First-principles data

crystal  space group  case  theory  result  measured
Ge₂Ga₂S₅  #164  -  rev-vdW-DF2  density 4.253 g/cm³; mean distance to the nearest neighbour 2.524 Å; lattice constant a 3.657 Å; lattice constant c 15.00 Å; mean distance from the S site to its first shell of neighbours 2.598 Å  -
YNa₂Te₂F  #65  -  HSE06@PBE  calculated band gap 1.70 eV  -
CaMg₂PBi  #156  +1.2% biaxial strain in the (11-20) plane  LAK  volume 26.5 Å³ per atom  -
carbon  #227  at 2 GPa  LCBOP (force field)  volume 5.6 Å³ per atom  C (Fd-3m) at ambient pressure: volume = 5.67 Å³/atom (diffraction)